DFT results

With DFT-LDA, we obtain for A15 HgZr3 a mean atomic volume of 20 Å³/atom. In experiments on it, the volume is 21.48 Å³/atom (diffraction). Calculations on KC [Immm] with GGA-PBEsol yield a mean atomic volume of 25 Å³/atom. In experiments on KC (C2/m), the volume is 32.07 Å³/atom (diffraction).